Computed values

According to HSE06, BeO in P42/mnm (at 2.5 GPa) has a computed band gap of 9.2 eV. Experimentally, BeO (wurtzite, P63mc) at ambient pressure has a band gap of 10.6 eV. At the MS-PBEl level, orthorhombic LaNiO3 in No. 74 shows a computed band gap of 0.0 eV. In experiments on LaNiO3 (R-3c), the band gap is 0 eV (a metal, no gap). At the r2SCAN level, monoclinic Na2TeBr4I2 in No. 12 shows an average volume per atom of 35 A^3/atom. At the r²SCAN50 level, triclinic TeSe3O in No. 1 (+2% biaxial strain in the (010) plane) shows an average volume per atom of 29 A^3/atom. At the r2SCAN level, rhombohedral YAlCO in No. 166 shows a CBM effective mass of 0.39 m_0. At the PBEsol level, hexagonal ZrVN2 in No. 174 shows a frequency of the lowest Γ-point optical mode (negative values denote imaginary frequencies) of 182.4 cm-1, a ρph(300 K) in the ab plane of 79.17 μΩ·cm, a phonon contribution to the c-axis resistivity at room temperature of 94.78 μΩ·cm, an electron-phonon coupling constant λ of 0.448 and an electronic mean free path at room temperature of 3.052 nm. At the GAM level, rhombohedral LaCuSeTe in No. 166 shows an average volume per atom of 30 A^3/atom. At the B3PW91 level, trigonal Ca2SnS3 in No. 164 shows a computed band gap of 2.8 eV. At the LDA level, tetragonal PbSe2 in No. 140 shows a frequency of the lowest Γ-point optical mode (negative values denote imaginary frequencies) of -50.30 cm-1. According to HSE06, fluorite-type SrCl2 has a computed band gap of 6.6 eV. Measurements on it find a band gap of 7.5 eV. According to HSEsol, alpha-Ca has a DOS within ~0.2 eV of EF of 0.958 states/eV per atom and a Fermi-surface average of vF of 5.556 10⁵ m/s. According to PET-OMat-S (machine-learned potential), tetragonal HfTiZrSn in No. 99 has a frequency of the lowest Γ-point optical mode (negative values denote imaginary frequencies) of 119.9 cm-1. According to r2SCAN, tetragonal VMo7 in No. 123 has an a of 4.423 angstrom, a unit cell dimension c of 6.269 angstrom, a crystallographic density Dx of 9.783 g/cm3 and a mean NN distance of 2.707 angstrom. According to AM05, tetragonal LiSr2AgO4 in No. 123 has a stiffness matrix element C13 of 29.88 GPa, a stiffness matrix element C33 of 166.7 GPa, a stiffness matrix element C44 of 41.27 GPa, a ν (Hill average) of 0.257, a longitudinal acoustic velocity (polycrystalline average) of 5.572 km s⁻¹ and a speed of sound (shear waves, polycrystal) of 3.186 km s⁻¹. At the PET-OMAD-S (machine-learned potential) level, monoclinic Sc6SbAs3Se2 in No. 5 shows a Hill shear modulus of 51.53 GPa, an E_VRH of 128.7 GPa, a ν (Hill average) of 0.249, a longitudinal acoustic velocity (polycrystalline average) of 5.436 km s⁻¹, a speed of sound (shear waves, polycrystal) of 3.144 km s⁻¹ and a Debye temperature (elastic) of 379.3 K. At the r2SCAN level, orthorhombic LuTi2Al2Ga2 in No. 44 shows a ΔEf of -0.5 eV atom⁻¹. At the LDA level, wurtzite BP in No. 186 (+1.6% uniaxial strain along [11-20]) shows a total energy per atom referenced to zero strain of 3.531 meV per atom and a uniaxial stress (tension positive) of 6.385 GPa. According to HISS, rhombohedral In2B2P3As in No. 160 has a computed band gap of 0.4 eV. At the LDA level, orthorhombic HgZn2Te3 in No. 44 shows a speed of sound (shear waves, polycrystal) of 1.799 km s⁻¹ and a Debye temperature (elastic) of 194.4 K. According to mBEEF, rhombohedral NaYSeTe in No. 160 has an average volume per atom of 29 A^3/atom. At the PET-OMat-S (machine-learned potential) level, C15 Laves phase TaV2 (-1% uniaxial strain along [110]) shows a total energy per atom referenced to zero strain of 0.481 meV per atom and a uniaxial stress (tension positive) of -1.021 GPa. According to r2SCAN, cubic TiRuIrAl in No. 216 has an average volume per atom of 14 A^3/atom. At the LDA level, TaAu2Cu in P4mm shows a DOS within ~0.2 eV of EF of 0.591 states/eV per atom. At the PBEsol level, monoclinic K2ScInO4 in No. 10 shows a compression modulus of 100 GPa. At the PET-OMAD-S (machine-learned potential) level, rhombohedral InGa4P2As3 in No. 160 shows a stiffness matrix element C44 of 30.31 GPa, a ν (Hill average) of 0.273, an empirically estimated Vickers hardness of 5.335 GPa, a longitudinal acoustic velocity (polycrystalline average) of 4.766 km s⁻¹, a speed of sound (shear waves, polycrystal) of 2.665 km s⁻¹ and a Debye temperature (elastic) of 311.9 K. According to HSE06, monoclinic Ga2AlB3N2P4 in No. 8 (+0.75% biaxial strain in the (001) plane) has an a of 17.54 angstrom, a b lattice parameter of 3.321 angstrom, a unit cell dimension c of 5.784 angstrom, a crystallographic density Dx of 3.670 g/cm3, a mean NN distance of 1.873 angstrom and a shortest bond length from Al to its first coordination sphere of 2.210 angstrom. According to M08-HX, cubic NaAg3ZrSe4 in No. 215 has a computed band gap of 4.3 eV. According to HSE06, Ir2CoNiCu2Al6 in I4mm has a computed band gap of 0.0 eV. At the r2SCAN level, tetragonal SmAs2O4Br in No. 123 shows a magnetic moment of 0.6 μB/atom. At the PBEsol level, alpha-cristobalite SiO2 (+2% biaxial strain in the (100) plane) (remark: without LO-TO splitting) shows a highest-frequency Γ mode without LO–TO splitting of 1202 cm-1. When unstrained SiO2 (P41212) is measured, the highest zone-centre phonon is 1196 cm⁻¹ (powder, infrared spectroscopy). At the MACE-MPA-0 (machine-learned potential) level, WAg5 in R32 shows a ΔEf of 0.6 eV atom⁻¹. According to WC, monoclinic Zn2HgGe3As6 in No. 5 has a DOS within ~0.4 eV of EF of 0.148 states/eV per atom.